1. monoclinic ZrCr2MgTe5 (space group Cm, #8): r²SCAN+rVV10 cell volume per atom 25.9 A^3/atom
2. triclinic AlNiCo3Si3 (space group P1, #1): r²SCAN cell volume per atom 10.9 A^3/atom
3. β-trimagnesium diarsenide: r²SCAN+rVV10 cell volume per atom 21.0 A^3/atom; vs experiment: Mg3As2 (Pn-3m): volume 22.70 Å³/atom (diffraction)
4. Co2Sb2O5 (space group Pmn21): r²SCAN+U+rVV10 cell volume per atom 13.8 A^3/atom
5. tetragonal SnCoSi2 (space group P4/mbm, #127): r²SCAN cell volume per atom 15.5 A^3/atom
6. CuMoS2 (space group P21/m): r²SCAN+rVV10 cell volume per atom 16.2 A^3/atom
7. orthorhombic V3Lu2Ge4 (space group Pnma, #62): r²SCAN cell volume per atom 16.9 A^3/atom
8. trigonal Sc2Mg2Se5 (space group P-3m1, #164): r²SCAN+rVV10 cell volume per atom 23.1 A^3/atom
9. monoclinic VAgNO5 (space group C2, #5): r²SCAN+U+rVV10 cell volume per atom 12.1 A^3/atom
10. triclinic CoCuBi2O6 (space group P1, #1): HSE06+D3 cell volume per atom 12.3 A^3/atom
11. trigonal Bi2Ge2Te2Se3 (space group P-3m1, #164): vdW-DF3-opt2 cell volume per atom 28.0 A^3/atom
12. hexagonal Ga4Si (space group P6_3/mmc, #194): r²SCAN cell volume per atom 20.9 A^3/atom
13. orthorhombic Al2Zn2PN5 (space group Cmc2_1, #36): r²SCAN+rVV10 cell volume per atom 10.4 A^3/atom
14. monoclinic Y2Si5 (space group P2_1/m, #11): r²SCAN cell volume per atom 20.0 A^3/atom
15. TiP2 (space group Pnma): r²SCAN+rVV10 cell volume per atom 14.1 A^3/atom
16. trigonal CdSrCs2I6 (space group P-3m1, #164): r²SCAN+rVV10 cell volume per atom 45.2 A^3/atom